Computed values

At the r2SCAN level, Zr2MoGe2 in P4/mbm, No. 127 shows a crystallographic density Dx of 7.877 g/cm^3, an average nearest-neighbor distance of 2.625 Å, an a of 6.828 Å, a unit-cell edge length c of 3.831 Å and a mean bond length at the Zr site for 6-fold coordination of 2.791 Å. At the r2SCAN level, ellisite (Tl3AsS3) shows a crystallographic density Dx of 6.733 g/cm^3, an average nearest-neighbor distance of 2.596 Å, an a of 9.705 Å, a unit-cell edge length c of 7.113 Å and a mean nearest-neighbour distance of S of 2.259 Å. In the lab, Tl3AsS3 (R3m) shows a density of 7.1 g/cm³ (ellisite, synthetic) and a = 9.57, c = 6.991 Å (diffraction). According to PBEsol, Hf2ScPdCu2Zn3 in Amm2, No. 38 has a crystallographic density Dx of 9.682 g/cm^3, an average nearest-neighbor distance of 2.610 Å and a mean bond length at the Sc site for 13-fold coordination of 2.917 Å. According to PBEsol, Hf3PdCu2Zn3 in P-62m, No. 189 has a crystallographic density Dx of 11.36 g/cm^3, an average nearest-neighbor distance of 2.626 Å and a mean bond length at the Hf site for 13-fold coordination of 2.883 Å. At the r2SCAN+D3(BJ) level, Al3InSe4 in Cm shows a crystallographic density Dx of 4.099 g/cm^3, an average nearest-neighbor distance of 2.455 Å, an a of 16.70 Å, a b of 3.800 Å, a unit-cell edge length c of 6.590 Å and a β (conventional cell) of 97.61 deg. At the r2SCAN level, Mg2Cd3O5 in Imm2 shows a crystallographic density Dx of 5.367 g/cm^3, an average nearest-neighbor distance of 2.039 Å, an a of 3.400 Å, a b of 17.20 Å, a unit-cell edge length c of 4.928 Å and a mean bond length at the Cd site for 4-fold coordination of 2.204 Å. According to PBEsol, Rb8Na4BiAs3 in Imm2, No. 44 has a crystallographic density Dx of 3.401 g/cm^3, an average nearest-neighbor distance of 3.360 Å, an a of 5.495 Å, a b of 22.60 Å, a unit-cell edge length c of 9.510 Å and a mean bond length at the Bi site for 3-fold coordination of 3.256 Å. At the r2SCAN level, V8Mo3WNi4 in I4/mmm, No. 139 shows a crystallographic density Dx of 8.800 g/cm^3, an average nearest-neighbor distance of 2.573 Å, an a of 8.233 Å, a unit-cell edge length c of 6.202 Å, a mean bond length at the Mo site for 14-fold coordination of 2.747 Å and a mean bond length at the W site for 14-fold coordination of 2.748 Å.